formula, symmetry, measured, theory, calculated band gap [eV]
ordered GeS0.5Se0.5, Pmc21, "GeS0.5Se0.5 (alloy, Pnma): band gap 1.28 eV (optical absorption)", optB88-vdW, 1.19